Formula & Symmetry & Method & Average volume per atom [Å^3/atom] & lab value \\
\hline
rhombohedral As2O3 (diarsenic trioxide) & R3m, no. 160 & r2SCAN+rVV10 & 17.9 & As2O3 (P21/c): volume 15.30 Å³/atom (diffraction) \\
cubic Sr2TiGeO6 & Fm-3m, no. 225 & r2SCAN & 11.4 & - \\